{"compound": "rock-salt ZrC", "space_group": "Fm-3m", "system": "P substituting for C, 1 in 16", "method": "rev-vdW-DF2", "density of states within about 0.4 eV of the Fermi level [states/eV per atom]": 0.174}
{"compound": "GeSi3", "space_group": "Cmcm", "method": "PBE", "lattice constant a [Å]": 7.829, "lattice constant b [Å]": 11.07, "lattice constant c [Å]": 3.912, "density [g/cm³]": 3.074, "mean distance to the nearest neighbour [Å]": 2.387, "mean distance from Ge to its 4 nearest neighbours [Å]": 2.423}
{"compound": "CoMnLi2As2", "space_group": "P-4m2", "system": "(001) surface, 12.5 Å film", "method": "PBE", "remark": "doubtful", "mean distance to the nearest neighbour [Å]": 2.506, "distance between the film's outermost nuclei [Å]": 10.23, "shortest distance between two atoms [Å]": 2.395}
{"compound": "rutile magnesium difluoride", "space_group": "P4_2/mnm", "system": "(110) surface, 9.8 Å film", "method": "PET-OMat-S (machine-learned potential)", "surface energy [J/m²]": 0.65}
{"compound": "AlGaNAs", "space_group": "P3m1", "system": "(11-20) surface, 7.0 Å film", "method": "LDA", "ionization potential [eV]": 5.02}
{"compound": "GaIn2Se3", "space_group": "Cm", "system": "freestanding sheet, 1 layer", "method": "PET-OMat-S+D3(BJ) (machine-learned potential)", "cleavage energy [J/m²]": 0.31}
{"compound": "K3NaTeSeO8", "space_group": "P3m1", "method": "r2SCAN+rVV10", "mean electron mass [electron masses]": 0.65}
{"compound": "Mo2SSeTe2", "space_group": "P3m1", "system": "neutral tellurium vacancy (VTe) (site 2 of 2), 24-atom cell", "method": "HSE06@PBE", "calculated widest gap near the Fermi level [eV]": 0.683, "calculated gap between filled and empty levels [eV]": 0.683}
{"compound": "B2 nickel monoaluminide", "space_group": "Pm-3m", "system": "(101) surface, 12.2 Å film", "method": "LDA", "density of states within about 0.2 eV of the Fermi level [states/eV per atom]": 0.425}
{"compound": "HfTi4CN4", "space_group": "R3m", "method": "rev-vdW-DF2", "density of states within about 0.4 eV of the Fermi level [states/eV per atom]": 0.372}
{"compound": "chalcopyrite AgInSe2", "space_group": "I-42d", "system": "(110) surface, 8.8 Å film", "method": "PBE", "ionization potential [eV]": 5.61}
{"compound": "wurtzite MgO", "space_group": "P63mc", "system": "neutral H interstitial, 36-atom cell, O-rich", "method": "MACE-MPA-0 (machine-learned potential)", "defect formation energy [eV]": 1.29}
{"compound": "Ga3Te2Se", "system": "Sb substituting for Te (site 4 of 4) in a sheet, 25% Sb", "method": "PBEsol", "remark": "doubtful", "work function [eV]": 5.01}
{"compound": "Ge4Te3Se", "system": "freestanding sheet", "method": "PBE", "energy of formation [eV per atom]": -0.07}
{"compound": "zinc-blende carborundum", "system": "(110) surface, 6.1 Å film, hydrogen-capped", "method": "LDA", "surface energy relative to the bulk and H2 molecules [J/m²]": -0.175}
{"compound": "Al4GaSb5", "space_group": "Cm", "system": "neutral antimony-on-aluminum antisite defect (SbAl) (site 2 of 2), 50-atom cell, from the pure elements", "method": "PBE", "remark": "doubtful: it includes the strain energy of another functional's geometry", "defect formation energy [eV]": 1.75}
{"compound": "post-perovskite PtCaO3", "system": "neutral calcium-on-platinum antisite defect (CaPt), 30-atom cell", "method": "r²SCAN", "net spin moment of the cell [μB]": 2, "largest spin moment on one atom [μB]": 0.287}
{"compound": "Ga5AlPAs5", "space_group": "Pm", "system": "neutral As-on-Ga antisite (site 5 of 5), 24-atom cell", "method": "r²SCAN", "remark": "doubtful", "net spin moment of the cell [μB]": 0.006}
{"compound": "SiGe", "space_group": "Ama2", "system": "(100) surface, 9.8 Å film, hydrogen-capped", "method": "HSE06@PBE", "ionization potential [eV]": 4.82}
{"compound": "Ti2ZrN3", "space_group": "P-3m1", "system": "(10-10) surface, 8.0 Å film", "method": "PBE", "remark": "doubtful: it includes the strain energy of another functional's geometry", "surface energy [J/m²]": 2.61}
{"compound": "SnHf2GeO8", "space_group": "I-4m2", "method": "PBE", "mean electron mass [electron masses]": 0.43}
{"compound": "Ga3P2Sb", "space_group": "P3m1", "system": "(11-20) surface, 6.0 Å film", "method": "PBE", "electron affinity [eV]": 4.86}
{"compound": "dipotassium monosulfide", "space_group": "Fm-3m", "system": "(111) surface, 8.6 Å film", "method": "r²SCAN", "ionization potential [eV]": 3.33}
{"compound": "HfSiO4", "space_group": "Cmmm", "system": "(010) surface, 6.6 Å film", "method": "rSCAN", "ionization potential [eV]": 7.67}
{"compound": "rhombohedral AlBiO3", "space_group": "R3c", "method": "PBEsol", "shear modulus (Hill average) [GPa]": 80.03, "Young's modulus (Hill average) [GPa]": 201.6, "elastic constant C11 [GPa]": 306.1, "elastic constant C12 [GPa]": 120.3, "elastic constant C13 [GPa]": 50.54, "elastic constant C33 [GPa]": 231.3}
{"compound": "aluminum orthotantalate", "system": "(001) surface slab, about 10 Å thick, with Te for the outermost O", "method": "PBEsol", "electron affinity [eV]": 4.37}
{"compound": "AlGa2InSb4", "space_group": "Pmm2", "system": "neutral antimony vacancy (VSb) (next to 2 Al and 2 Ga), 32-atom cell, from the pure elements", "method": "LDA", "remark": "doubtful: it includes the strain energy of another functional's geometry", "defect formation energy [eV]": 3.51}
{"compound": "half-Heusler PtMnSb", "system": "neutral antimony-on-manganese antisite defect (SbMn), 24-atom cell, from the pure elements", "method": "r²SCAN", "remark": "doubtful: it includes the strain energy of another functional's geometry", "defect formation energy [eV]": 1.43}
{"compound": "S-Al2CuMg", "method": "PBEsol", "density of states within about 0.2 eV of the Fermi level [states/eV per atom]": 0.273}
{"compound": "tetragonal scheelite bismuth vanadium tetraoxide", "system": "(001) surface, 5.8 Å film", "method": "r²SCAN", "remark": "doubtful", "shortest distance between two atoms [Å]": 1.657}
{"compound": "zirconium disulphide", "space_group": "P2_1/c", "system": "(001) surface, 12.4 Å film", "method": "PBEsol", "ionization potential [eV]": 5.44, "lab value": "ZrS2 (P-3m1): ionisation energy 6.9 eV (single crystal, (001) face, photoemission threshold)"}
{"compound": "orthorhombic dicalcium silicide", "system": "calcium-site cobalt (CoCa) (4-fold site), 1 in 16", "method": "revPBE", "remark": "doubtful: the moment doesn't fit the electron count, so bands are partly filled on this k-mesh", "net spin moment of the cell [μB]": 2.849, "largest spin moment on one atom [μB]": 1.618}